Relaxed structures from a DFT study of Mn on Ba's site in BaTiO3 (R3m)

They can include metastable forms and reference structures, such as a clean host or a free molecule. Learned potentials proposed many of the starting structures, and made any amorphous part.

A periodic cell (Ba11MnO36Ti12, charge +3, atomic moments summing to 2 μB), relaxed in r2SCAN with forces of up to 0.19 eV/Å left:
60
Lattice="-5.6797 6.5584 -4.6628 2.8399 8.198 4.6628 5.6797 6.5584 -4.6628" pbc="T T T"
Ba -0.004 9.865 -6.951
O 2.884 9.778 -6.887
O -1.423 12.29 -6.921
O 1.425 12.298 -6.927
O 0.001 14.774 -6.851
O -2.925 9.769 -6.818
Ti -0.011 13.136 -6.015
Ti -2.664 8.219 -5.843
Ti 2.7 8.31 -5.747
Ba 2.815 11.514 -4.652
O 2.843 6.51 -4.581
Ba 0.004 6.574 -4.616
O -1.567 8.976 -4.563
O 1.366 8.988 -4.625
O -0.019 11.414 -4.589
Ba -2.848 11.464 -4.649
O -1.446 13.883 -4.626
O 4.251 13.935 -4.567
O 1.471 13.97 -4.568
Ba 0.034 16.42 -4.636
O 2.868 16.41 -4.602
O 4.147 9.082 -4.503
O 1.37 18.793 -4.531
Ti 2.964 5.015 -3.556
Ti 2.871 14.672 -3.545
Ti 5.427 9.861 -3.439
Ti 0.014 9.984 -3.403
Ba 2.789 8.189 -2.364
O -1.42 15.501 -2.374
Ba -0.008 3.397 -2.322
O -1.403 5.77 -2.252
Ba -2.877 8.186 -2.324
O 1.392 10.644 -2.325
O -1.419 10.733 -2.252
O 4.275 10.67 -2.271
Ba 0.041 13.105 -2.334
O 2.856 13.12 -2.263
Ba 5.728 13.128 -2.262
O 1.431 15.601 -2.256
O 4.381 15.574 -2.251
O 1.4 5.787 -2.232
O -0.019 8.183 -2.216
O -4.14 10.731 -2.245
O -2.7 13.43 -1.781
Ti -0.033 6.568 -1.272
Ti -2.848 11.377 -1.053
Ti 2.841 11.625 -1.072
O 0.982 1.665 -0.164
Ba 0 9.839 0.049
O 2.836 9.803 0.012
O 1.444 12.273 0.02
O 4.231 12.281 0.037
O -0.051 14.65 0.001
O 0.072 4.76 0.095
O 1.438 7.365 0.19
O -1.365 12.211 0.158
Ti 2.895 8.212 0.886
Ti -0.141 13.156 1.11
O 1.753 9.077 2.677
Mn 3.129 8.534 3.57

A periodic cell (Ba11MnO36Ti12, charge +3, atomic moments summing to 3.8 μB), relaxed in r2SCAN with forces of up to 0.18 eV/Å left:
60
Lattice="-5.6797 6.5584 -4.6628 2.8399 8.198 4.6628 5.6797 6.5584 -4.6628" pbc="T T T"
O -2.871 9.823 -6.881
Ba 0.007 9.848 -6.944
O 2.886 9.833 -6.943
O -1.433 12.285 -6.919
O 0.002 14.738 -6.867
O 1.431 12.246 -6.84
Ti -0.029 13.14 -5.976
Ti -2.707 8.305 -5.886
Ti 2.761 8.205 -5.706
Ba 0.02 16.41 -4.661
O 2.806 6.537 -4.576
Ba 0.006 6.583 -4.63
O -1.569 8.93 -4.568
O 1.417 8.975 -4.644
O -0.033 11.384 -4.582
Ba 2.813 11.507 -4.593
O -1.459 13.89 -4.606
O 4.233 13.946 -4.588
O 1.467 13.979 -4.568
O 2.872 16.431 -4.585
O 1.374 18.831 -4.561
O 4.163 9.094 -4.533
Ti 2.98 5.007 -3.559
Ti 2.857 14.711 -3.576
Ti 5.469 9.848 -3.503
Ti -2.921 4.839 -3.351
Ti 0.013 9.963 -3.397
O -1.359 15.531 -2.371
Ba 0.006 3.335 -2.313
O -1.454 5.788 -2.336
Ba -2.912 8.198 -2.335
Ba 2.808 8.21 -2.316
O 1.391 10.632 -2.319
O 4.287 10.642 -2.273
O -4.141 10.735 -2.259
O -1.419 10.698 -2.265
Ba 0.048 13.105 -2.329
O 2.879 13.108 -2.26
Ba 5.735 13.134 -2.289
O 4.426 15.593 -2.256
O 1.369 5.786 -2.233
O -0.021 8.17 -2.236
O 1.415 15.578 -2.219
O -2.673 13.352 -1.888
Ti -0.023 6.574 -1.27
Ti -2.845 11.447 -1.118
Ti 2.867 11.63 -1.074
O 1.13 1.942 -0.157
O -0.638 14.547 -0.072
Ba 2.826 4.933 0.022
Ba 0.008 9.838 0.026
O 1.438 12.34 0.022
O 4.246 12.292 0.034
O 0.031 4.801 0.07
O 2.818 9.809 0.066
O -1.348 12.202 0.146
O 1.419 7.378 0.153
Ti 2.843 8.209 0.98
O 1.816 8.994 2.723
Mn 3.347 8.475 3.696

A periodic cell (Ba11MnO36Ti12, charge +1, atomic moments summing to 3.8 μB), relaxed in r2SCAN with forces of up to 0.13 eV/Å left:
60
Lattice="-5.6797 6.5584 -4.6628 2.8399 8.198 4.6628 5.6797 6.5584 -4.6628" pbc="T T T"
Ba -0.01 9.838 -6.98
O 1.414 17.146 -6.967
O -2.872 9.747 -6.898
O 2.891 9.768 -6.922
O 1.434 12.246 -6.928
O -1.428 12.252 -6.9
O -0.002 14.69 -6.852
Ti -0.035 13.116 -5.958
Ti -2.74 8.233 -5.838
Ti 2.734 8.246 -5.843
Ba 0 6.568 -4.656
O -2.792 6.468 -4.57
O 2.815 6.478 -4.576
O -4.373 8.788 -4.62
O 4.395 8.797 -4.626
O -1.455 8.979 -4.611
O 1.486 8.977 -4.634
O 0.007 11.394 -4.582
Ba -2.853 11.462 -4.645
Ba 2.841 11.466 -4.644
O -1.429 13.91 -4.57
O 1.458 13.899 -4.588
O 4.256 13.918 -4.601
O 2.841 16.33 -4.578
Ba -0.007 16.386 -4.632
O 1.415 18.793 -4.617
Ti 2.83 14.73 -3.615
Ti -2.981 5.006 -3.532
Ti -0.034 9.94 -3.428
Ti 5.677 9.938 -3.406
Ba -0.001 3.443 -2.434
O -1.399 5.745 -2.259
O 1.414 5.743 -2.257
O 0.016 8.149 -2.261
Ba -2.867 8.196 -2.329
Ba 2.856 8.184 -2.344
O -1.381 10.606 -2.287
O 1.435 10.624 -2.286
O 4.276 10.587 -2.329
O -2.839 12.986 -2.282
Ba -0.025 13.137 -2.305
O 2.861 13.055 -2.263
Ba 5.693 13.136 -2.3
O 1.371 15.549 -2.263
O 4.323 15.557 -2.265
O -1.53 15.491 -2.09
Ti -0.02 6.578 -1.256
Ti 2.781 11.56 -1.159
Ti -2.854 11.611 -1.109
Mn 0.007 1.055 -0.723
Ba -0.003 9.832 0.028
O 1.453 12.253 -0.001
O 4.29 12.271 0.039
O 0.01 4.819 0.066
O 1.43 7.381 0.104
O 2.856 9.772 0.11
O -1.405 12.239 0.051
Ti 2.836 8.169 1.067
Ti 5.733 13.184 1.085
O 1.558 8.934 2.565

A periodic cell (Ba11MnO36Ti12, charge -1), relaxed in r2SCAN with forces of up to 0.12 eV/Å left:
60
Lattice="-5.6797 6.5584 -4.6628 2.8399 8.198 4.6628 5.6797 6.5584 -4.6628" pbc="T T T"
O -2.873 9.808 -6.891
Ba -0.033 9.838 -6.946
O 2.813 9.816 -6.901
O -1.449 12.312 -6.884
O 1.404 12.318 -6.885
O -0.004 14.787 -6.888
O 1.463 17.288 -6.892
Ti -0.003 13.12 -5.997
Ba -0.018 6.546 -4.655
Ba 2.844 11.466 -4.653
O 2.774 6.543 -4.59
O -2.948 6.576 -4.611
O -1.426 9.005 -4.554
O 1.371 9.017 -4.557
O 4.242 9.07 -4.586
O -0.011 11.418 -4.604
O 1.478 13.963 -4.607
O 4.254 13.968 -4.569
Ba 0.014 16.399 -4.647
O 2.847 16.385 -4.586
O -1.438 13.983 -4.537
Ti 5.67 9.764 -3.592
Ti 0 9.8 -3.55
Ti 2.875 14.768 -3.549
Ba 0.185 13.015 -2.499
Ba -0.018 3.284 -2.31
Ba -2.865 8.209 -2.318
Ba 2.844 8.187 -2.338
Ba 5.716 13.119 -2.302
O 1.355 15.577 -2.259
O -1.423 5.772 -2.249
O 1.373 5.77 -2.223
O -0.007 8.19 -2.223
O -1.431 10.709 -2.224
O 1.466 10.653 -2.236
O 4.235 10.676 -2.216
O 2.873 13.093 -2.25
O 4.247 15.589 -2.247
O -2.7 13.228 -2.072
O -1.513 15.57 -2.088
Ti -0.028 6.522 -1.226
Ti -2.827 11.458 -1.161
Ti 2.891 11.478 -1.208
Ti -0.035 16.421 -1.206
Ti 5.735 16.368 -1.228
Mn -1.689 14.083 -0.679
Ba 2.838 4.933 0.027
Ba 0.016 9.839 0.006
O 1.412 2.56 0.102
O -0.028 4.92 0.088
O 1.473 7.38 0.147
O 2.859 9.831 0.125
O 1.312 12.336 0.064
O 4.236 12.315 0.095
O 7.007 12.27 0.097
O -1.578 12.3 0.187
Ti 2.843 8.221 1.116
Ti -0.077 13.1 1.121
Ti 5.74 13.165 1.07
O 1.341 9.055 2.363

A periodic cell (Ba11MnO36Ti12, charge -1, atomic moments summing to 3.8 μB), relaxed in r2SCAN with forces of up to 0.28 eV/Å left:
60
Lattice="-5.6797 6.5584 -4.6628 2.8399 8.198 4.6628 5.6797 6.5584 -4.6628" pbc="T T T"
Ba 0.005 9.845 -6.968
O -2.848 9.795 -6.902
O 2.858 9.79 -6.901
O -1.421 12.294 -6.892
O 1.423 12.29 -6.906
O 0.001 14.759 -6.889
O 1.458 17.245 -6.895
Ti 0.023 13.105 -5.955
Ti -2.805 8.225 -5.833
O -2.845 6.535 -4.576
O 2.85 6.533 -4.573
Ba 0.002 6.559 -4.641
O -4.272 9.024 -4.569
O -1.43 9.011 -4.589
O 1.431 9.005 -4.591
O 4.288 9.013 -4.577
O -0.003 11.447 -4.589
Ba -2.846 11.476 -4.633
Ba 2.838 11.478 -4.637
O -1.442 13.953 -4.57
O 1.444 13.96 -4.594
O 4.241 13.956 -4.58
Ba -0.001 16.394 -4.63
O 2.84 16.428 -4.596
O 1.413 18.873 -4.576
Ti 5.684 9.763 -3.567
Ti 0.013 9.873 -3.493
Ti 2.838 14.706 -3.518
Ba 0.008 3.288 -2.322
Ba -2.852 8.186 -2.312
Ba 2.863 8.186 -2.336
O -1.424 10.68 -2.264
O 1.416 10.655 -2.267
Ba 0.008 13.124 -2.327
O 2.835 13.127 -2.271
Ba 5.684 13.096 -2.317
O 1.387 15.587 -2.252
O 4.295 15.58 -2.251
O -1.403 5.751 -2.248
O 1.4 5.757 -2.242
O -0.001 8.18 -2.248
O 4.219 10.669 -2.237
O -2.836 13.188 -2.146
O -1.478 15.549 -2.135
Ti -0.011 6.537 -1.225
Ti -2.851 11.434 -1.151
Ti 2.864 11.486 -1.184
Ti 5.649 16.412 -1.179
Ba -0.006 9.837 0.036
O -0.007 4.887 0.085
O 1.437 7.391 0.097
O 2.828 9.828 0.093
O -1.403 12.311 0.081
O 1.397 12.312 0.071
O 4.275 12.315 0.07
Ti 2.845 8.187 1.049
Ti -0.052 13.151 1.081
Ti 5.743 13.157 1.103
O 1.474 8.983 2.521
Mn 2.833 8.202 3.919

A periodic cell (Ba11MnO36Ti12, atomic moments summing to 1 μB), relaxed in r2SCAN with forces of up to 0.15 eV/Å left:
60
Lattice="-5.6797 6.5584 -4.6628 2.8399 8.198 4.6628 5.6797 6.5584 -4.6628" pbc="T T T"
Ba -0.008 9.854 -6.974
O -2.874 9.782 -6.888
O 2.806 9.837 -6.918
O -1.442 12.305 -6.892
O 1.391 12.314 -6.881
O -0.014 14.772 -6.891
O 1.455 17.272 -6.893
Ti -0.012 13.121 -5.997
Ti -2.81 8.223 -5.841
O 2.794 6.544 -4.595
O -2.973 6.585 -4.56
O -1.425 9.003 -4.565
O 1.372 9.027 -4.563
O 4.245 9.055 -4.598
O -0.005 11.425 -4.576
Ba -2.832 11.472 -4.646
Ba 2.848 11.472 -4.646
O 1.476 13.976 -4.575
O 4.248 13.976 -4.571
Ba 0.017 16.384 -4.638
O 2.856 16.422 -4.571
O -1.447 13.96 -4.54
Ti 0.028 9.803 -3.557
Ti 5.664 9.753 -3.607
Ti 2.895 14.753 -3.553
Ba 0.134 13.035 -2.45
Ba 0.008 3.262 -2.302
Ba -2.864 8.201 -2.315
Ba 2.847 8.189 -2.346
Ba 5.705 13.117 -2.306
O -1.424 5.759 -2.249
O 1.377 5.766 -2.232
O -0.012 8.186 -2.232
O -1.459 10.718 -2.227
O 1.456 10.659 -2.231
O 4.237 10.668 -2.225
O 2.858 13.095 -2.249
O 1.352 15.576 -2.22
O 4.25 15.595 -2.249
O -2.825 13.231 -2.082
O -1.495 15.496 -2.083
Ti 0.002 6.522 -1.227
Ti -2.851 11.424 -1.192
Ti 2.911 11.47 -1.22
Ti 5.741 16.351 -1.228
Mn -1.861 14.193 -0.64
Ba 0.015 9.848 -0.004
Ba 2.843 14.742 0.007
O 1.401 2.532 0.102
O -0.02 4.913 0.086
O 1.459 7.376 0.119
O 2.862 9.825 0.126
O 4.25 12.305 0.09
O 7.03 12.281 0.106
O -1.497 12.415 0.071
O 1.33 12.352 0.081
Ti 2.838 8.193 1.102
Ti 5.744 13.165 1.062
Ti 0.006 13.097 1.175
O 1.345 9.066 2.367

A periodic cell (Ba11MnO36Ti12, atomic moments summing to 2.9 μB), relaxed in r2SCAN with forces of up to 0.27 eV/Å left:
60
Lattice="-5.6797 6.5584 -4.6628 2.8399 8.198 4.6628 5.6797 6.5584 -4.6628" pbc="T T T"
Ba 0 9.849 -6.986
O 1.4 17.139 -6.978
O -2.868 9.741 -6.897
O 2.9 9.769 -6.919
O -1.442 12.242 -6.911
O 1.421 12.246 -6.933
O -0.002 14.699 -6.859
Ti 0.009 13.126 -5.932
Ti -2.738 8.221 -5.831
Ti 2.729 8.241 -5.841
Ba 0.004 6.567 -4.654
O -2.78 6.485 -4.583
O 2.805 6.488 -4.583
O -4.371 8.788 -4.625
O 4.397 8.787 -4.634
O -1.45 8.985 -4.611
O 1.486 8.982 -4.627
O 0 11.405 -4.584
Ba 2.829 11.478 -4.64
O -1.438 13.915 -4.564
O 1.442 13.893 -4.604
O 4.263 13.909 -4.608
O 2.836 16.328 -4.585
O 1.399 18.795 -4.603
Ti 2.817 14.743 -3.584
Ti -2.963 5.001 -3.536
Ti -0.037 9.92 -3.447
Ti 5.677 9.933 -3.399
Ba 0.019 3.445 -2.438
O -1.399 5.746 -2.254
Ba -2.864 8.189 -2.319
O 0.014 8.159 -2.264
Ba 2.861 8.171 -2.328
O -1.4 10.615 -2.275
O 1.44 10.627 -2.274
O 4.267 10.58 -2.339
O -2.84 12.996 -2.294
Ba -0.019 13.128 -2.302
O 2.86 13.061 -2.272
Ba 5.7 13.13 -2.289
O 1.39 15.54 -2.283
O 4.322 15.553 -2.276
O 1.399 5.748 -2.246
O -1.531 15.489 -2.092
Ti -0.037 6.585 -1.237
Ti 2.78 11.556 -1.155
Ti -2.81 11.585 -1.134
Mn 0.012 1.058 -0.728
Ba 2.825 4.912 0.01
Ba -0.011 9.835 0.027
Ba 5.665 9.837 0.032
O 1.448 12.253 0.002
O 4.268 12.262 0.025
O 0 4.815 0.064
O 1.42 7.389 0.112
O 2.846 9.771 0.112
O -1.417 12.249 0.058
Ti 2.836 8.158 1.07
Ti 5.788 13.188 1.098
O 1.561 8.936 2.573

A periodic cell (Ba11MnO36Ti12, charge +2, atomic moments summing to 2.9 μB), relaxed in r2SCAN with forces of up to 0.24 eV/Å left:
60
Lattice="-5.6797 6.5584 -4.6628 2.8399 8.198 4.6628 5.6797 6.5584 -4.6628" pbc="T T T"
O -2.86 9.819 -6.866
Ba 0.017 9.831 -6.947
O 2.907 9.776 -6.893
O -1.433 12.286 -6.914
O 1.408 12.266 -6.906
O -0.002 14.746 -6.86
Ti -0.021 13.131 -5.986
Ti -2.691 8.291 -5.86
Ti 2.764 8.267 -5.761
Ba 2.802 11.514 -4.65
Ba 0.009 16.41 -4.651
O 2.795 6.51 -4.555
Ba 0.016 6.58 -4.639
O -1.556 8.948 -4.557
O 1.393 8.976 -4.636
O -0.038 11.391 -4.595
O -1.466 13.893 -4.592
O 4.232 13.94 -4.592
O 1.457 13.962 -4.577
O 2.84 16.391 -4.607
O 1.375 18.817 -4.558
O 4.125 9.09 -4.484
Ti 2.862 14.708 -3.577
Ti 2.971 5.006 -3.548
Ti 5.472 9.827 -3.529
Ti 0.022 9.954 -3.412
Ba 0.061 13.098 -2.365
Ba -0.007 3.345 -2.327
O -1.433 5.8 -2.319
Ba -2.91 8.192 -2.35
Ba 2.805 8.192 -2.306
O 1.397 10.625 -2.326
O 4.284 10.648 -2.259
O -4.132 10.746 -2.259
O -1.41 10.706 -2.254
O 2.874 13.1 -2.264
Ba 5.74 13.137 -2.271
O -1.351 15.549 -2.35
O 4.411 15.565 -2.261
O 1.378 5.779 -2.22
O -0.015 8.183 -2.228
O 1.433 15.585 -2.223
O -2.632 13.378 -1.869
Ti -0.055 6.553 -1.283
Ti -2.842 11.447 -1.104
Ti 2.872 11.598 -1.099
O 1.095 2.008 -0.147
O -0.452 14.619 -0.103
Ba 2.807 4.921 0.022
Ba 0.003 9.821 0.046
O 1.398 12.337 0.005
O 4.22 12.278 0.038
O 0.001 4.81 0.075
O 2.802 9.808 0.082
O 1.428 7.376 0.202
O -1.383 12.136 0.191
Ti 2.849 8.196 1.016
Ti -0.161 13.102 1.099
O 1.844 9.008 2.786
Mn 3.394 8.519 3.75

A periodic cell (Ba11MnO36Ti12, charge +5), relaxed in r2SCAN with forces of up to 0.45 eV/Å left:
60
Lattice="-5.6797 6.5584 -4.6628 2.8399 8.198 4.6628 5.6797 6.5584 -4.6628" pbc="T T T"
Ba -0.038 9.878 -7.022
O 1.397 12.287 -6.926
Ti -0.006 13.129 -6.11
Ti -2.743 8.348 -5.869
Ti 2.601 8.254 -5.657
O 2.754 6.58 -4.662
O 4.199 9.043 -4.728
O -1.408 13.935 -4.663
O -1.512 8.97 -4.649
O 1.339 9.014 -4.648
O -0.042 11.408 -4.619
Ba 2.826 11.51 -4.648
O 1.483 14.012 -4.633
O 4.228 13.985 -4.625
O 2.868 16.49 -4.636
O 5.452 6.693 -4.499
Ti 5.628 9.742 -3.689
Ti 2.857 14.703 -3.591
Ti -2.761 4.839 -3.374
Ti -0.031 9.98 -3.441
Ba 0.158 13.073 -2.473
O -1.492 5.759 -2.36
Ba -2.895 8.194 -2.375
Ba 2.827 8.223 -2.375
Ba 0.024 3.31 -2.337
O 2.767 3.266 -2.321
O 4.2 5.733 -2.296
O 1.337 5.787 -2.255
O -0.038 8.159 -2.264
O 5.656 8.229 -2.296
O 1.356 10.628 -2.336
O -1.461 10.718 -2.296
O 4.174 10.676 -2.262
O 2.847 13.137 -2.315
Ba 5.66 13.099 -2.331
O 1.322 15.607 -2.28
O 4.394 15.615 -2.309
Ti 0.02 6.586 -1.225
Ti -2.936 11.351 -1.198
Ti 2.95 11.536 -1.193
Mn -1.983 14.268 -0.727
O -1.594 12.639 -0.107
O -0.395 14.752 -0.113
O 1.363 2.569 0.015
O -0.069 4.918 0.04
Ba 2.812 4.914 -0.025
Ba 5.695 9.85 -0.031
Ba -0.011 9.857 -0.044
O 4.177 12.31 0.006
O 6.985 12.288 0.03
O 1.267 12.373 0.011
Ba 2.779 14.748 -0.007
O 1.421 7.404 0.141
O 2.808 9.812 0.158
Ti 2.957 8.127 0.93
Ti 5.789 13.19 1.05
O -0.021 11.463 2.291
O 1.441 4.173 2.369
O 2.861 6.785 2.561
O 4.015 8.87 2.56

A periodic cell (Ba11MnO36Ti12, charge +4, atomic moments summing to 1 μB), relaxed in r2SCAN with forces of up to 0.20 eV/Å left:
60
Lattice="-5.6797 6.5584 -4.6628 2.8399 8.198 4.6628 5.6797 6.5584 -4.6628" pbc="T T T"
Ba -0.034 9.88 -7.019
O 1.397 12.288 -6.919
Ti 0.001 13.136 -6.107
Ti -2.741 8.329 -5.874
Ti 2.609 8.26 -5.665
O 2.764 6.582 -4.669
O 1.344 9.016 -4.653
O 4.2 9.045 -4.735
Ba 2.829 11.511 -4.655
O -1.415 13.932 -4.651
O -1.51 8.963 -4.643
O -0.048 11.402 -4.612
O 1.474 14.01 -4.631
O 4.217 13.99 -4.624
O 2.86 16.494 -4.637
O 5.435 6.709 -4.488
Ti 5.642 9.761 -3.701
Ti 2.855 14.695 -3.591
Ti -2.76 4.838 -3.409
Ti -0.037 9.974 -3.438
Ba 0.157 13.071 -2.465
O -1.488 5.762 -2.376
Ba -2.894 8.189 -2.38
Ba 2.831 8.222 -2.377
Ba 0.032 3.319 -2.33
O 4.199 5.731 -2.295
O 1.345 5.79 -2.263
O -0.041 8.168 -2.262
O 5.656 8.227 -2.285
O 1.353 10.625 -2.335
O -1.465 10.726 -2.293
O 7.119 10.733 -2.294
O 2.841 13.137 -2.311
Ba 5.651 13.09 -2.341
O 1.338 15.604 -2.279
O 4.401 15.614 -2.311
O 4.162 10.672 -2.25
Ti 0.02 6.58 -1.246
Ti -2.934 11.353 -1.192
Ti 2.944 11.538 -1.188
Mn -2.005 14.275 -0.729
O -1.585 12.628 -0.094
O -0.378 14.736 -0.107
O 1.369 2.564 0.023
O -0.076 4.915 0.039
Ba 2.805 4.909 -0.034
Ba -0.02 9.848 -0.045
Ba 5.689 9.851 -0.031
O 4.181 12.314 0.01
O 6.987 12.291 0.03
O 1.285 12.358 0.009
Ba 2.791 14.754 -0.006
O 1.42 7.405 0.144
O 2.799 9.813 0.17
Ti 2.953 8.129 0.936
Ti 5.787 13.195 1.053
O -0.021 11.466 2.281
O 5.613 11.453 2.34
O 2.845 6.794 2.567
O 4.029 8.883 2.558

A periodic cell (Ba11MnO36Ti12, charge +2, atomic moments summing to 2.9 μB), relaxed in r2SCAN with forces of up to 0.19 eV/Å left:
60
Lattice="-5.6797 6.5584 -4.6628 2.8399 8.198 4.6628 5.6797 6.5584 -4.6628" pbc="T T T"
O -2.754 9.869 -6.977
Ba 0.017 9.86 -6.985
O -1.356 12.319 -6.872
O 1.472 12.301 -6.933
O 0.051 14.779 -6.915
Ti 0.053 13.114 -6.025
Ti 2.792 8.304 -5.879
Ba 2.853 11.49 -4.672
Ba 0.022 16.402 -4.661
O -2.758 6.574 -4.647
Ba 0.03 6.553 -4.649
O -4.193 9.04 -4.626
O -1.331 9.039 -4.576
O 1.508 8.966 -4.613
O 4.311 9.077 -4.588
O 0.075 11.424 -4.583
Ba -2.824 11.492 -4.636
O 1.495 13.981 -4.593
O 2.88 16.448 -4.608
O 1.624 19.088 -4.625
O -1.414 13.958 -4.541
Ti 5.696 9.743 -3.618
Ti -0.017 9.859 -3.568
Ti 2.746 14.723 -3.466
Ti 2.783 4.829 -3.374
Ba 5.576 13.012 -2.446
O -2.766 3.248 -2.288
Ba 0.02 3.276 -2.312
O -1.329 5.764 -2.267
O 1.527 5.762 -2.343
Ba -2.831 8.174 -2.338
O 0.067 8.179 -2.253
Ba 2.899 8.194 -2.326
O -1.393 10.711 -2.281
Ba 0.009 13.115 -2.334
O 2.858 13.132 -2.302
O -1.293 15.632 -2.297
O 1.506 15.582 -2.3
O -4.163 10.732 -2.224
O 1.479 10.672 -2.245
O 4.241 10.678 -2.245
O 4.402 15.565 -2.245
Ti -0.079 6.613 -1.197
Ti 2.827 11.442 -1.238
Ti -2.794 11.331 -1.139
Ti -0.084 16.295 -1.134
Mn 7.658 14.231 -0.718
O -1.366 7.374 0.012
Ba 0.03 9.814 0.014
O 4.395 12.362 0.05
O 6.068 14.715 -0.014
O 0.061 4.873 0.055
O 1.505 7.409 0.134
O 2.856 9.862 0.087
O -1.297 12.282 0.061
O 1.454 12.34 0.065
Ti 2.896 8.239 1.045
Ti -0.016 13.119 1.041
O 2.82 6.754 2.629
O 1.605 8.961 2.604

A periodic cell (Ba11MnO36Ti12, charge +3, atomic moments summing to 3.7 μB), relaxed in r2SCAN with forces of up to 0.19 eV/Å left:
60
Lattice="-5.6797 6.5584 -4.6628 2.8399 8.198 4.6628 5.6797 6.5584 -4.6628" pbc="T T T"
Ba 0.02 9.863 -6.966
O 1.394 12.307 -6.869
O -0.006 14.766 -6.929
O 1.445 17.273 -6.919
Ti 0.012 13.145 -6.047
Ti -2.712 8.288 -5.848
Ti 2.716 8.1 -5.599
O 4.238 9.022 -4.673
Ba -0.043 6.535 -4.622
O -1.483 8.959 -4.605
O 1.411 8.988 -4.631
O -0.034 11.39 -4.575
Ba -2.84 11.479 -4.643
Ba 2.846 11.465 -4.649
O 1.463 13.997 -4.596
O 4.215 13.98 -4.602
Ba 0.019 16.395 -4.647
O 2.866 16.487 -4.59
O 2.689 6.554 -4.529
Ti 5.699 9.787 -3.629
Ti 2.859 14.654 -3.542
Ti -2.81 4.846 -3.418
Ti 0.012 9.929 -3.426
Ba -2.875 8.183 -2.355
Ba 0.13 13.069 -2.425
Ba 0.004 3.288 -2.293
O 2.805 3.279 -2.295
O 4.227 5.727 -2.277
O -1.485 5.768 -2.347
Ba 2.847 8.206 -2.329
O 1.368 10.613 -2.312
O 2.849 13.136 -2.3
Ba 5.673 13.096 -2.295
O 4.448 15.589 -2.264
O 1.342 5.759 -2.193
O -0.022 8.164 -2.243
O -1.446 10.706 -2.235
O 4.175 10.665 -2.221
O -2.761 13.259 -2.181
O -1.413 15.492 -2.232
O 1.411 15.607 -2.231
Ti 0.001 6.569 -1.22
Ti -2.877 11.358 -1.122
Ti 2.945 11.509 -1.142
Mn -2.082 14.397 -0.867
O -0.441 14.822 -0.06
O 1.373 2.57 0.04
O 4.221 7.409 0.035
Ba -0.012 9.835 0.009
O 4.166 12.287 0.039
O 6.985 12.306 0.049
O 1.263 12.388 -0.001
O -1.664 12.653 -0.028
O -0.069 4.917 0.09
O 2.771 9.857 0.146
O 1.411 7.424 0.159
Ti 2.899 8.201 0.991
Ti 5.81 13.128 1.157
O -0.019 11.507 2.265
O 1.922 8.635 3.048

A periodic cell (Ba11MnO36Ti12, charge +2, atomic moments summing to 2.9 μB), relaxed in r2SCAN with forces of up to 0.34 eV/Å left:
60
Lattice="-5.6797 6.5584 -4.6628 2.8399 8.198 4.6628 5.6797 6.5584 -4.6628" pbc="T T T"
Ba -0.01 9.847 -6.983
O 1.42 17.158 -6.967
O -2.879 9.738 -6.889
O 2.891 9.758 -6.918
O -1.425 12.262 -6.907
O 1.432 12.255 -6.938
O -0.01 14.7 -6.856
Ti -0.028 13.119 -5.966
Ti -2.706 8.241 -5.81
Ba 0.001 6.558 -4.652
O 4.439 8.75 -4.658
Ba -2.848 11.464 -4.651
O -2.795 6.473 -4.579
O 2.819 6.487 -4.576
O -4.379 8.758 -4.611
O -1.446 8.98 -4.611
O 1.503 8.972 -4.632
O 0.011 11.396 -4.583
Ba 2.843 11.469 -4.65
O -1.433 13.922 -4.559
O 1.452 13.903 -4.594
O 4.254 13.915 -4.606
O 2.84 16.334 -4.577
Ba -0.006 16.394 -4.63
O 1.424 18.807 -4.616
Ti 2.825 14.731 -3.626
Ti -2.975 5.014 -3.538
Ti 5.705 9.95 -3.379
Ti -0.025 9.952 -3.419
Ba 0.002 3.449 -2.444
O -1.404 5.745 -2.268
O 1.417 5.746 -2.262
O 0.013 8.146 -2.265
Ba -2.863 8.202 -2.325
Ba 2.846 8.18 -2.333
O -1.376 10.613 -2.29
O 1.436 10.624 -2.285
O 4.276 10.576 -2.341
O -2.834 12.998 -2.283
Ba -0.015 13.124 -2.313
O 2.857 13.055 -2.263
Ba 5.692 13.135 -2.299
O 1.354 15.547 -2.263
O 4.307 15.555 -2.271
O -1.583 15.499 -2.032
Ti -0.03 6.578 -1.264
Ti 2.785 11.567 -1.156
Ti 5.546 16.424 -1.198
Ti -2.847 11.626 -1.099
Mn 0.005 1.042 -0.714
Ba -0.006 9.835 0.021
O 1.451 12.255 -0.006
O 4.292 12.272 0.034
O 0.009 4.8 0.064
O 1.419 7.378 0.095
O 2.852 9.764 0.124
O -1.407 12.252 0.05
Ti 2.815 8.146 1.049
Ti 5.732 13.195 1.089
O 1.561 8.92 2.589
